Calculated properties

## cristobalite-type BPO4 [I-4]
r2SCAN+rVV10 results
total magnetic moment per atom: 0.00 μB per atom

## CsZrF5 [Imma]
HSE06 results
calculated bandgap energy: 8.81 eV

## K2EuSnI6 [C2]
r2SCAN results
average volume per atom: 47.6 Å3/atom

## BaAg5 intermetallic [P6/mmm, hexagonal]
r2SCAN+rVV10 results
ΔHf: -0.15 eV atom⁻¹

## copper palladium fluoride CuPdF4 [C2/m, monoclinic]
r2SCAN results
ΔHf: -1.61 eV atom⁻¹

## sodium strontium arsenide NaSrAs [P-62m, hexagonal]
r2SCAN+rVV10 results
average volume per atom: 26.7 Å3/atom
experiment: volume 27.04 Å³/atom (diffraction)

## K2PtIn [I-42m]
r2SCAN results
average volume per atom: 34.2 Å3/atom

## Zr2AlN MAX phase
r2SCAN+rVV10 results
total magnetic moment per atom: 0.00 μB per atom

## copper iron selenide CuFeSe2 [I-42d, tetragonal]
r2SCAN results
density: 5.46 g/cc
atomisation energy per atom: 3.76 eV atom⁻¹
experiment: density 5.45 g/cm³ (eskebornite, X-ray density)

## perovskite CeScO3
PBE results
largest site-resolved magnetic moment: 0.87 μB
μ_0M_s: 0.00 T
energetic preference for ferromagnetism over the lowest-lying alternative ordering: -2 meV per magnetic atom

## CrTeI [I41md, tetragonal]
r2SCAN+rVV10 results
ΔHf: -0.54 eV atom⁻¹

## strontium osmium platinum boride SrOsPtB2 [Fdd2, orthorhombic]
PBE results
average volume per atom: 15.8 Å3/atom

## Cu2TiI2Cl3 [Cmcm, orthorhombic]
r2SCAN+rVV10 results
calculated bandgap energy: 0.19 eV

## bismuth fluoride BiF5 [I4/m, tetragonal]
r2SCAN+D4 results
density: 5.81 g/cc
ΔE vs. competing phases: -118 meV per atom
experiment: density 5.55 g/cm³ (298 K)

## Co4SiP3 [Pm, monoclinic]
r2SCAN results
average volume per atom: 11.3 Å3/atom

## ZrNbIr2Sn2 [R3m], (01-12) surface
r2SCAN results
specific surface energy: 1.71 J/m2

## NbSeI [F-43m, cubic]
rev-vdW-DF2 results
calculated minimum direct energy gap: 0.43 eV

## lithium iron oxide Li2FeO3 [C2, monoclinic]
r2SCAN+U results
average volume per atom: 8.5 Å3/atom

## manganese beryllium silicide Mn7Be4Si10 [I4/mmm, tetragonal], double counting: fixed, kelvin: 600
PBEsol+DMFT at 600 K with a fixed double counting, paramagnetic results
DMFT gap in the paramagnetic phase: 0.0 eV
ratio of the DMFT effective mass to the band mass: 1.9
Sommerfeld parameter γ per f.u. in dynamical mean-field theory (DMFT): 28.6 mJ/(mol K²)
maximum persistent local magnetic moment along one axis in the paramagnetic state (DMFT): 1.2 μB
largest DMFT instantaneous on-site magnetic moment (z component): 2.15 μB

## TlHgSbTe3 [Cc, monoclinic]
r2SCAN+rVV10 results
average volume per atom: 32.6 Å3/atom

## potassium yttrium manganese oxide KY2MnO5 [Immm, orthorhombic]
r2SCAN+U results
largest site-resolved magnetic moment: 3.19 μB
μ_0M_s: 0.00 T
energetic preference for ferromagnetism over the lowest-lying alternative ordering: -67 meV per magnetic atom

## CePt4Cd intermetallic [F-43m, cubic]
r2SCAN results
largest site-resolved magnetic moment: 0.45 μB
μ_0M_s: 0.04 T
magnitude of the spin polarisation of the Fermi-level density of states: 70 %
energetic preference for ferromagnetism over the lowest-lying alternative ordering: 11 meV per magnetic atom

## cesium tin iodide Cs7Sn4I3 [P-43m, cubic]
r2SCAN+rVV10 results
ΔHf: -0.88 eV atom⁻¹

## thallium chromium chloride TlCrCl3 [Cc, monoclinic]
a study of an altermagnet's splitting in HSE06 (with r2SCAN+U's k-mesh correction) results
mean altermagnetic spin-splitting energy calculated with the HSE06 hybrid functional: 0.081 eV

## potassium tantalum sulfide KTaS3 [P63mc, hexagonal]
HSEsol results
calculated minimum direct energy gap: 0.66 eV
density: 4.21 g/cc
ΔE vs. competing phases: 48 meV per atom

## Y2CI2 [R-3m, rhombohedral]
r2SCAN+D4 results
total magnetic moment per atom: 0.00 μB per atom

## NaPO3 [P21/c]
r2SCAN results
ΔHf: -2.38 eV atom⁻¹
experiment: (NaPO3)3 (Pnma): formation enthalpy -873 kcal/mol (298 K)

## CsCl-type HfIr
r2SCAN results
ΔE vs. competing phases: 125 meV per atom

## cesium scandium telluride CsScTe2 [I-42d, tetragonal]
HSEsol results
calculated bandgap energy: 2.92 eV

## TlSrI3 [R3c]
DD-r2SCANH with spin-orbit coupling results
calculated bandgap energy: 4.71 eV

## potassium copper tantalum selenide KCu2TaSe4 [Ama2, orthorhombic]
PBE results
ΔHf: -0.74 eV atom⁻¹

## MgCdPt2O6 [R3]
r2SCAN results
average volume per atom: 11.5 Å3/atom